First-principles data

(Bi + Ta)-doped rutile TiO2 (16-f.u. cell, Ti sites substituted with 1 Bi and 1 Ta), lowest-energy config. found, stress = 0, SG C2, ideal rutile axes, a ≤ b by LDA (remark: not checked against measurements; the rutile cell can't hold a distortion that may lower it) => lattice constant a 4.600 Å, b-axis lattice constant 4.600 Å, c-axis lattice constant 2.971 Å, V_f.u. 31.44 Å3, largest deviation of α, β or γ from 90° 0.3 °
TiO2 (P42/mnm, no. 136), tetragonal rutile crystal structure by PBEsol => lattice constant a 4.592 Å, c-axis lattice parameter 2.939 Å; vs observed: a = 4.594, c = 2.959 Å (rutile)
Y–Gd co-doped polar o-phase ZrO2 (Pca2_1) with Y on 3.12% and Gd on 3.12% of cation sites, compensated by vacancies on 1.56% of O sites, 0 GPa, Zr30YGdO63 quasirandom supercell, single configuration by r²SCAN+rVV10 (remark: not checked against measurements) => a 5.284 Å, b lattice parameter 5.077 Å, c-axis lattice parameter 5.112 Å
rutile TiO2 with 2 Y_Ti and 1 V_O per 8-f.u. cell, most stable candidate in the search, (101) layer of P1 symmetry locked in plane to the RuO2 lattice, rutile prototype axes by r²SCAN+rVV10 (remark: not checked against measurements; the rutile cell is partly reconstructed; the film keeps a shear from its dopants' order) => lattice constant a 4.644 Å, b-axis lattice constant 4.474 Å, c-axis lattice constant 3.220 Å
halite-structured Al0.67Sc0.33N with a cation-site Hf occupancy of 8.33% and an anion-site C occupancy of 8.33%, 0 GPa, Al28Sc16Hf4C4N44 quasirandom supercell, single configuration by r²SCAN+rVV10 (remark: not checked against measurements) => a 4.281 Å
polar orthorhombic (Pca21) Hf0.75Zr0.25O2 with Ba on 6.25% of the cation sites and compensating vacancies on 3.12% of the O sites, stress-free, one quasi-random Hf23Zr7Ba2O62 cell by HSE06 (remark: not checked against measurements) => a 5.298 Å, b lattice parameter 5.043 Å, c-axis lattice parameter 5.128 Å
wurtzite-structure ZnO with 12.5% cation-site occupancy by scandium and 6.25% charge-compensating metal-site vacancies, 0 GPa, Zn39Sc6O48 quasirandom supercell, single configuration by PBEsol => a 3.277 Å, c-axis lattice parameter 5.121 Å
rock salt GaN with Sr on 4.17% of the cation sites and Ti on 4.17% of the cation sites, stress-free, one quasi-random Ga44Sr2Ti2N48 cell by r²SCAN+rVV10 (remark: not checked against measurements) => a 4.267 Å
layered hexagonal AlN co-doped with 8.33 cat% Zn and 8.33 cat% Hf, held flat, Al40Zn4Hf4N48 SQS supercell, one configuration, coherent with wurtzite (0001) at -2% biaxial strain by LDA (remark: not checked against measurements) => a 3.081 Å, c-axis lattice parameter 4.595 Å
perovskite BaTiO3 with 1 Ga substituting for Ti and 1 H interstitial per 8 formula units, most favorable arrangement found, cell and ions relaxed, space group P1, referred to pseudo-cubic axes a ≤ b ≤ c by LDA (remark: not checked against measurements) => lattice constant a 3.926 Å, b-axis lattice constant 3.961 Å, c-axis lattice constant 3.982 Å, V_f.u. 61.92 Å3, mean octahedron–anion–octahedron bond angle 174.7 °, largest deviation of α, β or γ from 90° 0.5 °
zincblende AlN with 4.17% of the cations replaced by Zn and 4.17% of the anions by O, 0 GPa, Al46Zn2N46O2 quasirandom supercell, single configuration by r²SCAN+rVV10 (remark: not checked against measurements) => a 4.372 Å
zinc blende GaN co-doped with 4.17% Be and 4.17% Hf on the cation sites, 0 GPa, Ga44Be2Hf2N48 quasirandom supercell, single configuration by r²SCAN+rVV10 (remark: not checked against measurements) => a 4.489 Å
RP-phase Sr4Zr3O10, P21/c film, (001) orientation, biaxial strain of -2%, a ≤ b along the ideal Ruddlesden-Popper axes by LDA (remark: not checked against measurements; the Ruddlesden-Popper cell can't hold tilts that may lower it) => lattice constant a 3.984 Å, b-axis lattice constant 3.984 Å, c-axis lattice constant 29.280 Å, V_f.u. 232.36 Å3, mean octahedron–anion–octahedron bond angle 154.0 °, largest deviation of α, β or γ from 90° 0.3 °
perovskite cell of 8 SrTiO3 units with co-substitution of 4 Sr by Nd and 4 Ti by Al, Cc (No. 9), one stress-free SQS cell, pseudocubic setting with a ≤ b ≤ c by r²SCAN+rVV10 (remark: not checked against measurements) => lattice constant a 3.806 Å, b-axis lattice constant 3.829 Å, c-axis lattice constant 3.829 Å, V_f.u. 55.80 Å3, mean octahedron–anion–octahedron bond angle 166.3 °, largest deviation of α, β or γ from 90° 0.3 °
rock-salt AlN co-doped with 4.17 at.% In and 4.17 at.% Y (cation basis), 0 GPa, Al44In2Y2N48 quasirandom supercell, single configuration by PBEsol (remark: not checked against measurements) => a 4.124 Å
perovskite BaTiO3 with 2 Na substituting for Ba and 1 O vacancy per 8 formula units, unstressed, most stable arrangement identified, Pm space group, pseudo-cubic notation with a ≤ b ≤ c by r²SCAN+rVV10 (remark: not checked against measurements) => lattice constant a 3.908 Å, b-axis lattice constant 3.969 Å, c-axis lattice constant 4.055 Å, V_f.u. 62.90 Å3, mean octahedron–anion–octahedron bond angle 170.5 °, largest deviation of α, β or γ from 90° 0.2 °
RbNbO3 perovskite, stress-free, space group Amm2, pseudocubic axes a ≤ b ≤ c by r²SCAN+rVV10 (remark: the perovskite cell is probably only metastable; one mode may be slightly unstable) => lattice constant a 3.987 Å, b-axis lattice constant 4.124 Å, c-axis lattice constant 4.124 Å, V_f.u. 67.80 Å3
layered hexagonal GaN co-doped with 4.17 cat% Li and 4.17 cat% P, held flat, 0 GPa, Ga44Li2P2N48 quasirandom supercell, single configuration by r²SCAN+rVV10 (remark: not checked against measurements) => a 3.275 Å, c-axis lattice parameter 4.760 Å
rock salt ZnO with In on 12.5% of the cation sites and compensating vacancies on 6.25% of the cation sites, stress-free, one quasi-random Zn39In6O48 cell by LDA (remark: not checked against measurements) => a 4.268 Å
polar orthorhombic Hf0.5Zr0.5O2 (space group Pca2_1) with 6.25% of the cations replaced by Al and 3.12% of the anions replaced by Cl, 0 GPa, Hf15Zr15Al2O62Cl2 quasirandom supercell, single configuration by r²SCAN+rVV10 (remark: not checked against measurements) => a 5.308 Å, b lattice parameter 5.041 Å, c-axis lattice parameter 5.079 Å
rs-ZnO with 8.33% Sc and 4.17% charge-compensating vacancies on the cation sites, 0 GPa, Zn42Sc4O48 quasirandom supercell, single configuration by LDA => a 4.225 Å
16-formula-unit rock-salt MgO supercell with 2 Li_Mg and 2 F_O, lowest arrangement found, stress-free, space group Fmmm, pseudocubic axes a ≤ b ≤ c by r²SCAN+rVV10 (remark: not checked against measurements) => lattice constant a 4.178 Å, b-axis lattice constant 4.183 Å, c-axis lattice constant 4.183 Å, V_f.u. 18.28 Å3
Zn0.67Mg0.33O in the NaCl (B1) structure containing 16.7% strontium on the metal sites, 0 GPa, Zn24Mg16Sr8O48 quasirandom supercell, single configuration by PBEsol (remark: not checked against measurements) => a 4.455 Å
layered hexagonal ZnO co-doped with 16.7 cat% Li and 16.7 cat% Al, held flat, 0 GPa, Zn32Li8Al8O48 quasirandom supercell, single configuration by r²SCAN+rVV10 (remark: not checked against measurements) => a 3.393 Å, c-axis lattice parameter 4.277 Å
layered hexagonal AlN alloyed with Y (33.3% of the cation sublattice), flat layers imposed, Al32Y16N48 SQS supercell, one configuration, coherent with wurtzite (0001) at 0% biaxial strain by LDA (remark: not checked against measurements) => a 3.325 Å, c-axis lattice parameter 4.780 Å
layered hexagonal (held flat) ZnS, stress-free by LDA => a 3.906 Å, c-axis lattice parameter 5.601 Å
layered hexagonal (held flat) Zn0.67Mg0.33O with Zr on 2.08% of the cation sites and compensating vacancies on 2.08% of the cation sites, stress-free, one quasi-random Zn30Mg16ZrO48 cell by LDA (remark: not checked against measurements) => a 3.403 Å, c-axis lattice parameter 4.344 Å